According to r²SCAN, K2Te (space group Fm-3m, #225) (pressurized to 4 GPa) has an average volume per atom of 38 Å3/atom. Experiment gives K2Te (Fm-3m) at ambient pressure a volume of 46.50 Å³/atom (diffraction). At the PBEsol+SOC level, HfMoN2 (space group P-3m1, #164) shows an average volume per atom of 11 Å3/atom. According to GGA-PBEsol, TaNbC (space group P3m1, #156) (+1.5% equibiaxial strain in (10-10)) has an average volume per atom of 14 Å3/atom. According to PBE+D3(BJ), Ag2PNS4 (space group Cm, #8) (-0.8% equibiaxial strain in (001)) has an average volume per atom of 18 Å3/atom. At the PET-MAD-S 1.6 (machine-learned potential) level, TaNb2VO10 (space group Pm, #6) (pressurized to 12 GPa) shows an average volume per atom of 13 Å3/atom. At the PET-OMAD-S+D3(BJ) (machine-learned potential) level, MgGeNP (space group P3m1, #156) shows an average volume per atom of 16 Å3/atom. According to PET-OMat-S (machine-learned potential), GaAlO3 (space group R3, #146) (+1% equibiaxial strain in (0001)) has an average volume per atom of 10 Å3/atom. At the LDA level, AgCu5Sn2 (space group Pm, #6) ([100] axis strained uniaxially by +0.75%) shows an average volume per atom of 14 Å3/atom. At the PET-OMAD-S (machine-learned potential) level, β-tin-type InSb (space group I-4m2, #119) (+1% equibiaxial strain in (001)) shows an average volume per atom of 27 Å3/atom. When unstrained InSb (F-43m) is measured, the volume is 33.98 Å³/atom (diffraction). According to PET-OMAD-S (machine-learned potential), TiPt3Si4 (space group Pm, #6) has an average volume per atom of 15 Å3/atom. According to rev-vdW-DF2, W2MoSi6 (space group C222, #21) (+1% equibiaxial strain in (001)) has an average volume per atom of 14 Å3/atom. At the PET-OMAD-S (machine-learned potential) level, K3Sb (space group P6_3/mmc, #194) (pressurized to 1.5 GPa) shows an average volume per atom of 38 Å3/atom. When K3Sb (P63/mmc) at ambient pressure is measured, the volume is 42.02 Å³/atom (diffraction). According to PET-OMat-S (machine-learned potential), Ga2ScAlN4 (space group R3m, #160) has an average volume per atom of 10 Å3/atom. According to LDA, Fe3Co (space group Cmmm, #65) ([001] axis strained uniaxially by -0.75%) has an average volume per atom of 10 Å3/atom. According to GGA-PBEsol, W2MoO9 (space group Cmmm) (-1.5% biaxial strain in the (100) plane) has an average volume per atom of 15 Å3/atom. At the PET-OMat-S (machine-learned potential) level, Ru (space group Fm-3m, #225) shows an average volume per atom of 14 Å3/atom. In the lab, Ru (P63/mmc) shows a volume of 13.55 Å³/atom (diffraction). At the GGA-PBEsol level, Pb2ZrTiO6 (space group P4mm) shows an average volume per atom of 14 Å3/atom. According to GGA-PBEsol, diamond cubic Si (space group Fd-3m) has an average volume per atom of 20 Å3/atom. Experiment gives Si (Fd-3m) a volume of 20.02 Å³/atom (diffraction). At the PBE+D3(BJ) level, WMoSe2S2 (space group P-6m2, #187) shows an average volume per atom of 18 Å3/atom. According to PET-MAD-S 1.6 (machine-learned potential), Al5InN6 (space group P2/m, #10) has an average volume per atom of 9 Å3/atom. At the PBE+U level, GdFe4Zn4Al4 (space group I4/mmm, #139) shows an average volume per atom of 15 Å3/atom. At the GGA-PBEsol level, ZnHgSSe (space group P3m1, #156) (pressurized to 1.5 GPa) shows an average volume per atom of 23 Å3/atom. According to vdW-DF-cx, NaCd2 (space group Fd-3m, #227) has an average volume per atom of 23 Å3/atom. At the GGA-PBEsol level, In2Al3P2As3 (space group R3m, #160) shows an average volume per atom of 24 Å3/atom. At the SevenNet-l3i5 (machine-learned potential) level, PtCu2Al2 (space group R3m, #160) shows an average volume per atom of 14 Å3/atom. At the r²SCAN level, Al3C2Si (space group P6_3/mmc, #194) shows an average volume per atom of 12 Å3/atom. According to GFN1-xTB (tight binding), In2GaP3 (space group P3m1, #156) has an average volume per atom of 25 Å3/atom. According to r2SCAN+SOC, Pb2SnTiO6 (space group Fm-3m) (at 3 GPa) has an average volume per atom of 13 Å3/atom. At the GGA-PBEsol level, Co2AgAl3 (space group Cm, #8) (pressurized to 1.5 GPa) shows an average volume per atom of 13 Å3/atom. At the GGA-PBEsol level, InGaSn2O6 (space group R3, #146) shows an average volume per atom of 13 Å3/atom. At the rigid-ion Morse (force field) level, ordered Zr0.25Ti0.75O2 (space group C222, #21) ([001] axis strained uniaxially by -1.6%) shows an average volume per atom of 12 Å3/atom. At the LDA level, SnBrI (space group P3m1, #156) shows an average volume per atom of 34 Å3/atom.